Compound & Symmetry & Method & Volume [Å³/atom] & lab value \\
\hline
YbB6 & Pm-3m & PBE+D3 & 9.8 & - \\
ErSi2 & P6/mmm & SCAN & 18.2 & - \\
Mg3(BO3)2 & Pnnm, orthorhombic & revPBE+D3 & 9.3 & volume = 9.29 Å³/atom (diffraction) \\
Hg2SO4 & P2/c & r2SCAN0 & 16.7 & volume = 16.61 Å³/atom (diffraction) \\
half-Heusler HfPtSn & - & LDA & 20.5 & volume = 20.94 Å³/atom (diffraction) \\
Th2Se5 & Pbcn & HSE06+D3 & 23.3 & volume = 24.07 Å³/atom (diffraction) \\
C15 ZrMo2 & - & revPBE & 18.6 & volume = 18.20 Å³/atom (diffraction) \\
γ-LiAlO2 & - & HSE06+D3 & 10.1 & volume = 10.43 Å³/atom (345 K, diffraction) \\